First-principles data

WC predicts that MnTe (space group P6$_3$/mmc) ([11$\bar{2}$0]–[0001] shear strain: +6.75%) has a net magnetic moment of 0.00 μB per atom.

MACE-MPA-0 (machine-learned potential) gives TiSiC$_2$ (space group P3m1) (-2.4% strain applied along the [1$\bar{1}$00] axis) an energy relative to the unstrained cell of 4.643 meV/atom and a uniaxial stress, positive in tension of -4.964 GPa.

PBEsol gives Zn$_3$S$_2$Se (space group P3m1) a mean electron effective mass of 0.13 electron masses.

PBE+D3(BJ) gives ZrHfS$_4$ (space group P$\bar{3}$m1) a volume of 21.7 Å³ per atom.

PBEsol predicts that ZrHf$_3$O$_8$ (space group I$\bar{4}$2m) ((100)-plane biaxial strain: +2.4%) (remark: doubtful) has a hole mass (harmonic mean over directions) of 1.394 m_e.

RPBE gives CrTiN$_2$ (space group P$\bar{3}$m1) a net magnetic moment of 0.61 μB per atom.

PBE+D3(BJ) predicts that SiC$_7$ (space group P$\bar{4}$3m) has a hole mass (harmonic mean over directions) of 0.414 m_e.

SevenNet-0 (machine-learned potential) predicts that Na$_5$FBr$_4$ (space group I4/mmm) has a formation energy of -1.76 eV per atom.

MACE-MPA-0 (machine-learned potential) gives Lu2CdS4 (space group Fd-3m) a longitudinal speed of sound in a polycrystal of 4.082 km/s, a transverse speed of sound in a polycrystal of 1.959 km/s and an elastic Debye temperature of 225.3 K.

PBE gives ZrSiO4 (space group P312) a density of 2.138 g/cm³, a mean distance to the nearest neighbour of 1.716 Å, a lattice constant a of 5.877 Å, a lattice constant c of 9.519 Å and a mean distance from the Zr site to its 4 nearest neighbours of 1.950 Å. In the lab, ZrSiO4 (zircon, I41/amd) shows a density of 4.6 g/cm³ (298 K).

PET-OMat-S (machine-learned potential) gives CoNiGeSi (space group P21) (-1% biaxial strain in the (100) plane) an energy relative to the unstrained cell of 1.734 meV/atom and a mean in-plane stress, positive in tension of -2.373 GPa.

PBE gives Ni$_3$La$_3$Si$_7$ (space group Amm2) a lattice constant a of 4.225 Å, a lattice constant b of 4.134 Å and a lattice constant c of 26.21 Å.

PET-MAD-S 1.6 (machine-learned potential) predicts that Sn$_2$CuAg$_5$ (space group Pm) (remark: without LO-TO splitting) has a highest zone-center phonon frequency of 162 cm⁻¹.

PET-OMat-S+D3(BJ) (machine-learned potential) gives wurtzite AlN (space group P63mc) (+3.6% uniaxial strain along [11-20]) a volume of 10.6 Å³ per atom. When unstrained AlN (P63mc) is measured, the volume is 10.43 Å³/atom (diffraction).

SevenNet-l3i5 (machine-learned potential) gives η-Cu2In (space group P63/mmc) a volume of 15.4 Å³ per atom.

AM05 gives PbCa$_3$ (space group Pm$\bar{3}$m) (-0.8% strain applied along the [001] axis) a mean Fermi velocity of 2.487 10⁵ m/s.

PET-OMAD-S (machine-learned potential) gives SrLi$_4$Se$_2$I$_2$ (space group P4/mmm) (-1% strain applied along the [110] axis) a volume of 27.2 Å³ per atom.

PBE gives Al$_2$Mo (space group P4/mmm) ((001)-plane biaxial strain: -1.5%) a density of states within about 0.2 eV of the Fermi level of 0.500 states/eV per atom, a mean Fermi velocity of 4.386 10⁵ m/s, an energy relative to the unstrained cell of 5.325 meV/atom and a mean in-plane stress, positive in tension of -2.909 GPa.

HSE06@PBE gives YLaO$_3$ (space group P$\bar{3}$m1) ((0001)-plane biaxial strain: -0.8%) a theoretical smallest direct gap of 5.732 eV.

PBEsol predicts that AlBiSc$_2$O$_6$ (space group R3) (-1% strain applied along the [0001] axis) has a mean transverse strain of 0.267 %.

PBE+U gives SnCrAg$_2$O$_5$ (space group P1) a net magnetic moment of 0.22 μB per atom.

PET-OMat-S (machine-learned potential) gives ScV2N2Br (space group P-6m2) (+4.5% uniaxial strain along [1-100]) an energy relative to the unstrained cell of 17.26 meV/atom and a uniaxial stress, positive in tension of 8.617 GPa.

PBEsol0 gives thortveitite-type Y$_2$Si$_2$O$_7$ ([010]–[100] shear strain: +1.12%) a theoretical band gap of 7.14 eV.

vdW-DF-C09 predicts that CsCl-type RhIn (space group Pm$\bar{3}$m) has a formation energy of -0.39 eV per atom.

MACE-MPA-0+D3(BJ) (machine-learned potential) predicts that InGaS2 (space group R3m) has a volume of 24.3 Å³ per atom.

PBEsol predicts that cubic Sn$_2$K$_2$O$_3$ has a theoretical smallest direct gap of 1.115 eV.

PBEsol predicts that rock-salt ScN (space group Fm-3m) (-2.4% uniaxial strain along [110]) has a density of states within about 0.2 eV of the Fermi level of 0.032 states/eV per atom, an energy relative to the unstrained cell of 8.760 meV/atom and a uniaxial stress, positive in tension of -10.22 GPa.

LAK predicts that Sn2GeSi (space group Pm) (remark: doubtful: it includes the strain energy of another functional's geometry) has a formation energy of 0.15 eV per atom.

PBEsol gives Sn4S5SeTe2 (space group Cm) a formation energy of -0.31 eV per atom.

PBEsol gives Li$_4$Mg$_2$SiSn (space group Cmm2) (-1% strain applied along the [001] axis) an energy relative to the unstrained cell of 0.283 meV/atom and a uniaxial stress, positive in tension of -0.443 GPa.

rev-vdW-DF2 gives Ga$_3$InN$_3$Sb (space group P3m1) ((0001)-plane biaxial strain: +2%) a density of states within about 0.2 eV of the Fermi level of 0.157 states/eV per atom, an energy relative to the unstrained cell of 10.58 meV/atom and a mean in-plane stress, positive in tension of 5.251 GPa.

PBE gives VTaS$_5$ (space group Amm2) a formation energy of -0.48 eV per atom.